monoclinic Ti₃Hf₂Sb₂ (space group C2/m, #12) by r2SCAN => shear modulus 58.3 GPa, Young's modulus 148 GPa, Poisson ratio 0.27, density 8.70 g/cm³, hydrostatic bulk modulus 107 GPa, universal anisotropy index 0.91
triclinic V₉O₁₇ (space group P1, #1) by r2SCAN+U => volume 10 Å³/atom [expt.: V9O17 (P-1): volume = 9.96 Å³/atom (diffraction)]
Sc2NbN3 (space group Pnma) by r2SCAN => colour CIELAB (L*) 75, colour CIELAB (a*) 14, colour CIELAB (b*) 54, colour CIELAB (C*) 56
Cs2U3TaO12 (space group C2/m) by r2SCAN+U => field gradient Vzz (Cs) 0.54 ×10²¹ V/m², field gradient's asymmetry (Cs) 0.41, quadrupole coupling size (Cs) 0.045 MHz, highest NQR line (Cs) 0.009 MHz, field gradient Vzz (Ta) -3.66 ×10²¹ V/m², field gradient's asymmetry (Ta) 0.77
monoclinic MoTaTi₃ (space group C2/m, #12) by r2SCAN => quadrupole coupling size (Mo) 3.21 MHz, highest NQR line (Mo) 0.962 MHz
monoclinic AlNaH₃BP₂O₁₀ (space group C2/c, #15) by r2SCAN => electron mass (at 8° from a) 0.49 m_e, electron mass (along b) 0.51 m_e, electron mass (at 8° from the normal to the ab plane) 0.53 m_e
RbLiCuBr4 (space group P-1) by HSE06 => computed band gap 2.1 eV
tetragonal Ga₉Hf₂Sc (space group P4/mmm, #123) by r2SCAN => unscreened plasma energy of free electrons 6.59 eV, lowest plasmon 15.07 eV, plasmonic quality −ε1/ε2 at 633 nm 0.22, sunlight absorbed by an opaque piece 29 %, daylight through a 10 nm film 18 %, width of hyperbolic range 0.00 eV